CdInAlSe3Te (P1) | HISS | computed direct band gap: 2.461 eV
B3 beryllium sulphide, -2% axial strain in the [001] direction | M06-SX | computed direct band gap: 7.132 eV | strain energy Es: 2.306 meV/atom | tension-positive uniaxial stress: -2.496 GPa
high-temperature tetragonal niobium oxide phosphate | RS-DDH | computed direct band gap: 6.058 eV
BeHF (No. 24), (100) plane strained biaxially by -3%, remaining dimensions unchanged | MS1 | computed direct band gap: 7.273 eV
strontium hafnate (No. 63), (010) plane strained biaxially by +3%, remaining dimensions unchanged | optPBE-vdW | computed direct band gap: 3.793 eV [observed: SrHfO3 (Pnma): band gap 6.1 eV (film, spectroscopic ellipsometry)]
RbSrCO₃F (No. 187), (10-10)-plane biaxial strain: -1% | r²SCAN+D3(BJ)-ATM | computed direct band gap: 4.844 eV
B₂PAs (No. 115), uniaxial [100] strain of -3.6%, laterally clamped | DSH | computed direct band gap: 1.558 eV
NaBaAgGeSe₄ (No. 82), in the unit cell of NaBaAgSnSe₄ | HSE06 | computed direct band gap: 2.137 eV
antimony(III) telluride (No. 109), in the unit cell of In₂Te₃ | HSE06 | computed direct band gap: 0.664 eV
FrAg₄Br₅ (No. 71), in the unit cell of FrK₄Br₅ | PBEsol0 | computed direct band gap: 2.280 eV
B₃PAsSb (No. 156), -0.8% axial strain in the [0001] direction | sX-LDA | computed direct band gap: 1.837 eV
brookite titania, +4.5% [100]/[001] shear strain | r²SCAN0 | computed direct band gap: 4.971 eV | strain energy Es: 8.003 meV/atom | shear stress: 5.414 GPa [observed: unstrained TiO2 (brookite, Pbca): band gap 3.0 eV]
Al4PAs3 (Amm2) | HSEsol | computed direct band gap: 2.004 eV
ordered Mg₀.₇₅Cd₀.₂₅Se (No. 115) | PBEsol+SOC | computed direct band gap: 1.748 eV
SrSnSSe (No. 25) | r2SCAN | computed direct band gap: 0.528 eV
YAlN₂ (No. 156), -3% axial strain in the [1-100] direction | QSGW | computed direct band gap: 4.304 eV